With CAM-B3LYP, we obtain for GePb₂Te₃ in P3̄m1, no. 164 a lowest zone-center optical phonon frequency (negative if imaginary) of -103.2 1/cm.
Calculations on intermetallic V₂Fe in Cmcm, no. 63 (on the lattice of Ti2Fe) with r²SCAN (remark: doubtful) yield a lowest zone-center optical phonon frequency (negative if imaginary) of 135.2 1/cm.
Calculations on Ag2ScGaSSe3 in P1 with PBEsol yield a calculated direct band gap of 1.512 eV.
Calculations on intermetallic BaCaLa₂Cu in P4/mmm, no. 123 with r²SCAN yield a density of 4.342 g/cc, an average nearest-neighbor distance of 3.153 angstrom, a lattice constant a of 5.814 angstrom, a lattice parameter c of 5.870 angstrom and a mean distance between the copper site and the 6 closest atoms of 2.916 angstrom.
With OFR2, we obtain for intermetallic TaNb₂Au₆ in R3̄m, no. 166 a calculated electronic band gap of 0.00 eV.
Calculations on GaPS₂Se₂ in C2, no. 5 with N12 yield an ε∞ (isotropic average) of 6.004 and a polarization-averaged long-wavelength refractive index of 2.450.
Calculations on In₄S₂Te₃Se in P1, no. 1 (-1% biaxial strain in the (010) plane) with r²SCAN yield a calculated electronic band gap of 1.41 eV.
With r²SCAN, we obtain for La2GaGe in Fm-3m a calculated electronic band gap of 0.00 eV.
With PBEsol, we obtain for strontium calcium titanium nitride (SrCaTi₂N₄) in P4mm, no. 99 a mean atomic volume of 13.7 A^3/atom.
Calculations on SrPtSn3 in Fmm2 with PBEsol yield a calculated electronic band gap of 0.00 eV.
Calculations on MgZn2Ge3As6 in C2 with PBEsol (remark: without LO-TO splitting) yield an ω_max(Γ) of 326 1/cm.
With LDA, we obtain for intermetallic Zr₄RhIn in P4/mmm, no. 123 a formation energy of -0.42 eV atom⁻¹.
With PET-OMAD-S (machine-learned potential), we obtain for Mg3BeSeTe3 in Pmm2 a B0 of 42 GPa.
Calculations on SrCuAgSiSSe₃ in P1, no. 1 with MACE-MPA-0 (machine-learned potential) yield a Hill-averaged shear modulus GH of 17.27 GPa, a Young's modulus (Voigt–Reuss–Hill average) of 45.25 GPa, a Poisson's ratio (Hill) of 0.310, a longitudinal acoustic velocity (polycrystalline average) of 3.555 km/s, a polycrystalline transverse sound velocity of 1.867 km/s and an elastic Debye temperature θD of 217.7 K.
Calculations on hafnium niobium germanide (HfNbGe₂) in R3̄m, no. 166 with PET-MAD-S 1.6 (machine-learned potential) yield a lowest zone-center optical phonon frequency (negative if imaginary) of 128.0 1/cm.
With HSE06, we obtain for CsCl2 in C2/m a formation energy of -1.43 eV atom⁻¹.
Calculations on indium aluminum oxide (InAlO₃) in R3m, no. 160 with PBEsol yield an average electron effective mass of 0.26 m0.
When PtO2 (P-3m1) is measured, the band gap is 1.8 eV (nanostructure, quoted from Jin et al.). Calculations on β-platinum(IV) oxide with AM05 yield a calculated electronic band gap of 0.51 eV.
With TM, we obtain for TiPt2 in Immm a near-Fermi-level density of states (DOS, window half-width ≈ 0.2 eV) of 0.631 states/eV per atom and a mean Fermi velocity ⟨vF⟩ of 4.334 10⁵ m/s.
Calculations on MgPb₄Se₂Te₃ in R3m, no. 160 with MS2 (remark: doubtful: it includes the strain energy of another functional's geometry) yield a formation energy of -0.33 eV atom⁻¹.
Calculations on Si5C3Ge2 in I-4m2 with GFN1-xTB (tight binding) yield a Hill-averaged shear modulus GH of 76.67 GPa, a Young's modulus (Voigt–Reuss–Hill average) of 195.3 GPa, a c11 of 274.8 GPa, a c12 of 57.57 GPa and a c13 of 102.2 GPa.
With PBEsol, we obtain for francium yttrium selenide (FrYSe₂) in R3̄m, no. 166 (+1.6% uniaxial strain along [11-20]) a lowest zone-center optical phonon frequency (negative if imaginary) of 48.04 1/cm.
In the lab, SrO2 (I4/mmm) shows a volume of 13.76 Å³/atom (diffraction). With PET-MAD-S 1.6 (machine-learned potential), we obtain for SrO2 in Pna21 a mean atomic volume of 14.8 A^3/atom.
With HSE06+D3, we obtain for Bi₂STeCl₂ in P3m1, no. 156 a lowest zone-center optical phonon frequency (negative if imaginary) of 14.96 1/cm.